SiH$_{3}$Br (Cmc2$_{1}$)
functional: HSE06+D3
remark: without LO-TO splitting
top zone-centre optical mode: 2289 cm^-1

barium oxide (BaO) (P6$_{3}$mc)
functional: rVV10
remark: without LO-TO splitting
top zone-centre optical mode: 356 cm^-1
experiment: BaO (Fm-3m): highest zone-centre phonon = 146 cm⁻¹ (infrared TO mode)

manganese cobalt germanide (MnCo$_{2}$Ge) (Fm$\bar{3}$m)
functional: HSE06
lowest zone-center optical phonon frequency (negative if imaginary): 205.1 cm^-1

titanium tin platinum sulfide (TiSnPtS$_{6}$) (R3), -2.4% equibiaxial strain in (0001)
functional: rVV10
strain energy: 10.39 meV/atom
average of the two in-plane principal stresses (tension taken as positive): -3.306 GPa